Compound & Space group & Case & Functional & Remark & Atomic volume [Å³/atom] & experimental value \\
\hline
Pt$_2$NiCu$_9$ & P4/mmm, tetragonal & - & MACE-MPA-0 (machine-learned potential) & - & 12.6 & - \\
Fe6PtNi & P4/mmm & -1.5% biaxial strain in the (110) plane & EAM (force field) & doubtful: it relaxed to a cell whose proportions differ from the given one's by over 8% & 11.4 & - \\
BiSbSTe$_2$ & R3m, rhombohedral & - & r2SCAN+rVV10 & - & 30.7 & - \\
hafnium silicate & P2$_1$, monoclinic & (001)-plane biaxial strain: -2% & PBEsol & - & 20.0 & unstrained HfSiO4 (I41/amd): volume = 10.73 Å³/atom (diffraction) \\
SiC & P3m1 & - & GFN1-xTB (tight binding) & - & 12.3 & SiC (R3m): volume = 10.33 Å³/atom (diffraction) \\
Pb$_2$SnTiO$_6$ & P4mm, tetragonal & - & MACE-MPA-0 (machine-learned potential) & - & 13.8 & - \\
Ni$_2$Ge$_3$ & P$\bar{3}$m1, trigonal & - & PBEsol & - & 14.3 & - \\
omega-phase titanium & - & (11$\bar{2}$0)-plane biaxial strain: -1.6% & MACE-MPA-0 (machine-learned potential) & - & 16.7 & unstrained Ti (P63/mmc): volume = 17.64 Å³/atom (diffraction) \\
platinum disulfide & P$\bar{3}$m1, trigonal & uniaxial strain ∥ [1$\bar{1}$00]: +0.8% & PET-MAD-S 1.6+D3(BJ) (machine-learned potential) & doubtful: it relaxed to a cell whose proportions differ from the given one's by over 8% & 18.6 & unstrained PtS2 (P-3m1): volume = 18.26 Å³/atom (diffraction) \\
ordered Hg$_{0.5}$Mg$_{0.5}$Se & P3m1, trigonal & 38% unlike-species pairs, P3m1 ordering & PBEsol & - & 27.6 & - \\
ordered Hf$_{0.5}$Ti$_{0.5}$O$_2$ & Pmn2$_1$, orthorhombic & external pressure of 2 GPa & PET-MAD-S 1.6 (machine-learned potential) & - & 11.4 & - \\
thallium metavanadate & R3m, rhombohedral & - & PET-OMat-S (machine-learned potential) & - & 14.0 & - \\
NiSn3P4 & I-42m & at 4 GPa & WC & - & 21.9 & - \\
lithium niobate-type zinc metagermanate & - & (0001)-plane biaxial strain: -2% & rigid-ion Morse (force field) & - & 9.2 & - \\
ordered W$_{0.5}$Mo$_{0.5}$O$_3$ & P4mm, tetragonal & external pressure of 3 GPa & MACE-MPA-0 (machine-learned potential) & - & 14.2 & - \\
Rb$_2$Pt$_3$S$_4$ & Fmmm, orthorhombic & - & PBE & - & 26.3 & volume = 25.59 Å³/atom (diffraction) \\